SnGe3SeTe3 (Cm) / SevenNet-0 (machine-learned potential) / formation energy -0.2 eV per atom
Ba2CoO3 (#15) / r²SCAN / largest spin moment on one atom 2.480 μB
Fe3Co3Ga2C (#99), at 1.5 gigapascals / GGA-PBE / calculated band gap 0.0 eV
Ti2CoAl (#123) / PET-OMat-S (machine-learned potential) (remark: without LO-TO splitting) / highest zone-center phonon 292 cm⁻¹
Bi4PO4I (#12) / SevenNet-l3i5 (machine-learned potential) / shear modulus (Hill average) 24.85 GPa / Young's modulus (Hill average) 63.35 GPa
fluorite-type NiSi2, biaxially strained by -2% in the (111) plane / GGA-PBE / density of states within about 0.2 eV of the Fermi level 0.304 states/eV per atom / mean Fermi velocity 6.383 10⁵ m/s / mean in-plane stress, positive in tension -5.540 GPa
Na2Te (#62) / GGA-PBE / formation energy -0.9 eV per atom; vs lab value: Na2Te (Fm-3m): formation enthalpy -349.4 kJ/mol, or -1.207 eV/atom (298 K)
ZrBeSi (#194), biaxially strained by -0.75% in the (10-10) plane / revTPSS / energy relative to the unstrained cell 1.389 meV/atom / mean in-plane stress, positive in tension -2.284 GPa
MgZnO2 (I-42d) / PET-OMat-S (machine-learned potential) / elastic constant C44 69.43 GPa
V4InC3 (P63/mmc) / PW91 (remark: doubtful: it includes the strain energy of another functional's geometry) / formation energy -0.5 eV per atom
PdCu3InBi (#187), at 2 gigapascals / GGA-PBE (remark: doubtful) / density of states within about 0.2 eV of the Fermi level 0.318 states/eV per atom
NaH2PO3Te (#8) / GGA-PBEsol / static dielectric constant 8
PbHgSe2 (#166), at 3 gigapascals / GGA-PBE / lattice constant a 4.206 Å / lattice constant c 20.15 Å / density 9.128 g/cm³ / mean distance to the nearest neighbour 2.919 Å / shortest distance from Hg to its first shell of neighbours 2.884 Å / longest distance from Hg to its first shell of neighbours 2.884 Å
HfTi2C3 (#164) / WC / density of states within about 0.2 eV of the Fermi level 0.151 states/eV per atom
KGdIr2S6 (#123), at 4 gigapascals / GGA-PBE (remark: doubtful) / lattice constant a 4.532 Å / lattice constant c 9.583 Å / density 6.524 g/cm³ / mean distance to the nearest neighbour 2.485 Å / shortest distance from Gd to its first shell of neighbours 2.938 Å / longest distance from Gd to its first shell of neighbours 3.204 Å
Lu2O3 (#167) / GGA-PBE / calculated band gap 4.1 eV; vs lab value: Lu2O3 (Ia-3): band gap 5.5 eV (optical edge)
ordered In0.25Ga0.25Al0.5Sb (#25) / GGA-PBEsol / density 4.979 g/cm³ / mean distance to the nearest neighbour 2.673 Å / lattice constant a 4.410 Å / lattice constant b 8.836 Å / lattice constant c 6.210 Å / mean distance from the Sb site to its 4 nearest neighbours 2.700 Å
PtNiSi2 (#31), biaxially strained by +1.6% in the (100) plane / GGA-PBE / lattice constant a 3.443 Å / lattice constant b 5.491 Å / lattice constant c 5.938 Å / density 9.170 g/cm³ / mean distance to the nearest neighbour 2.374 Å / shortest distance from Pt to its first shell of neighbours 2.373 Å
ordered AlAs0.75Sb0.25 (#160), at 8 gigapascals / LDA / lowest optical phonon at the zone centre (negative if imaginary) 39.81 cm⁻¹
face-centered cubic Ir / GGA-PBE / bulk modulus 362 GPa; vs lab value: bulk modulus 339 GPa (fcc, high-pressure powder XRD)
BeReN2 (#194) / r2SCAN+rVV10 / density of states within about 0.2 eV of the Fermi level 0.517 states/eV per atom
W2MoO9 (#65) / GGA-PBEsol / lattice constant a 7.393 Å / lattice constant b 12.77 Å / lattice constant c 3.796 Å / density 5.629 g/cm³ / mean distance to the nearest neighbour 1.898 Å / shortest distance from W to its first shell of neighbours 1.898 Å
ordered AlP0.5As0.5 (#160), +1.5% uniaxial strain parallel to [0001] / GGA-PBEsol / static dielectric constant 11
V2InC (#194) / rSCAN / density of states within about 0.2 eV of the Fermi level 0.611 states/eV per atom